First-principles data

Compound; Space group; System; Theory; Remark; Result; expt.
In4AlN5; Cm; biaxial ε_∥ = -1%, (001) plane; r2SCAN; -; "lattice parameter a 11.31 angstrom; unit-cell parameter b 3.397 angstrom; c lattice constant 8.468 angstrom; density ρ 6.460 g/cm3; average nearest-neighbour interatomic distance 2.047 angstrom; distance from indium to the closest atom in its first coordination shell 2.140 angstrom"; -
C4H4N6S2; C2/c; -; r2SCAN+D3(BJ); -; "lattice parameter a 13.84 angstrom; unit-cell parameter b 6.321 angstrom; c lattice constant 9.887 angstrom; density ρ 1.822 g/cm3; average nearest-neighbour interatomic distance 1.247 angstrom; ∠(a, c) of the conventional cell 122.4 deg"; a = 14.052, b = 6.404, c = 9.928 Å (single crystal, 293 K, single-crystal X-ray diffraction, on the paper's own axes)
K2PbCl4 (potassium tetrachloroplumbate(II)); C2/m; biaxial ε_∥ = -0.8%, (001) plane; HSE06; -; "lattice parameter a 14.39 angstrom; unit-cell parameter b 4.153 angstrom; c lattice constant 8.817 angstrom; density ρ 3.162 g/cm3; average nearest-neighbour interatomic distance 2.975 angstrom; distance from chlorine to the closest atom in its first coordination shell 2.842 angstrom"; -
3R-Nb2CS2; -; -; r2SCAN+D3(BJ); -; "lattice parameter a 3.277 angstrom; c lattice constant 25.45 angstrom; density ρ 5.514 g/cm3; average nearest-neighbour interatomic distance 2.335 angstrom; distance from niobium to the closest atom in its first coordination shell 2.234 angstrom; longest center-to-vertex distance in the Nb coordination polyhedron 2.485 angstrom"; a = 3.274, c = 25.465 Å (diffraction)
TiFe6Ge4Si2; P6/mmm; -; PBEsol; doubtful; "lattice parameter a 4.879 angstrom; c lattice constant 7.793 angstrom; density ρ 7.540 g/cm3; average nearest-neighbour interatomic distance 2.418 angstrom; distance from silicon to the closest atom in its first coordination shell 2.353 angstrom; longest center-to-vertex distance in the Si coordination polyhedron 2.353 angstrom"; -
TiMo2NbTe8; Pmm2; -; r2SCAN+rVV10; -; "lattice parameter a 3.627 angstrom; unit-cell parameter b 13.81 angstrom; c lattice constant 6.324 angstrom; density ρ 7.094 g/cm3; average nearest-neighbour interatomic distance 2.742 angstrom"; -
Ag2CaBr4; C2/m; -; r2SCAN; -; "lattice parameter a 12.86 angstrom; unit-cell parameter b 4.391 angstrom; c lattice constant 7.640 angstrom; density ρ 4.533 g/cm3; average nearest-neighbour interatomic distance 2.675 angstrom; ∠(a, c) of the conventional cell 102.3 deg"; -
MgRh6Ni; C2/m; -; PBEsol; -; "lattice parameter a 8.449 angstrom; unit-cell parameter b 3.772 angstrom; c lattice constant 7.570 angstrom; density ρ 10.79 g/cm3; average nearest-neighbour interatomic distance 2.630 angstrom; ∠(a, c) of the conventional cell 116.6 deg"; -
Br3F; Cmc21; -; HSE06+D3; -; "lattice parameter a 7.481 angstrom; unit-cell parameter b 8.599 angstrom; c lattice constant 7.808 angstrom; density ρ 3.422 g/cm3; average nearest-neighbour interatomic distance 2.083 angstrom; distance from bromine to the closest atom in its first coordination shell 1.839 angstrom"; -
MgZrSc5Sn; Amm2; -; r2SCAN; -; "lattice parameter a 5.195 angstrom; unit-cell parameter b 6.431 angstrom; c lattice constant 11.11 angstrom; density ρ 4.109 g/cm3; average nearest-neighbour interatomic distance 3.155 angstrom"; -
TaMoRuCo4Rh; Amm2; +1.5% [100] uniaxial strain; r2SCAN; -; "lattice parameter a 4.241 angstrom; unit-cell parameter b 5.232 angstrom; c lattice constant 9.006 angstrom; density ρ 11.91 g/cm3; average nearest-neighbour interatomic distance 2.524 angstrom; distance from molybdenum to the closest atom in its first coordination shell 2.534 angstrom"; -
SrPdBi2O6; R3; -; r2SCAN; -; "lattice parameter a 5.921 angstrom; c lattice constant 14.83 angstrom; density ρ 7.834 g/cm3; average nearest-neighbour interatomic distance 2.128 angstrom"; -
Ti; P6/mmm; +0.5% uniaxial strain along [0001]; r2SCAN; -; "lattice parameter a 4.564 angstrom; c lattice constant 2.838 angstrom; density ρ 4.657 g/cm3; average nearest-neighbour interatomic distance 2.703 angstrom; distance from titanium to the closest atom in its first coordination shell 2.635 angstrom; longest center-to-vertex distance in the Ti coordination polyhedron 2.993 angstrom"; "unstrained Ti (P6/mmm): a = 4.627, c = 2.83 Å (polycrystal, X-ray diffraction); unstrained Ti (hexagonal, P63/mmc): density = 4.54 g/cm³"
IrSn4; Ccce; +2% [001] uniaxial strain; r2SCAN; -; "lattice parameter a 6.320 angstrom; unit-cell parameter b 11.54 angstrom; c lattice constant 6.430 angstrom; density ρ 9.444 g/cm3; average nearest-neighbour interatomic distance 2.757 angstrom; distance from iridium to the closest atom in its first coordination shell 2.757 angstrom"; -
Pt4Zn3Al; I4/mmm; -; r2SCAN; -; "lattice parameter a 4.026 angstrom; c lattice constant 13.99 angstrom; density ρ 14.69 g/cm3; average nearest-neighbour interatomic distance 2.650 angstrom"; -
FeTi2Ga2; P4/mbm; -; r2SCAN; -; "lattice parameter a 6.457 angstrom; c lattice constant 3.660 angstrom; density ρ 6.334 g/cm3; average nearest-neighbour interatomic distance 2.514 angstrom"; -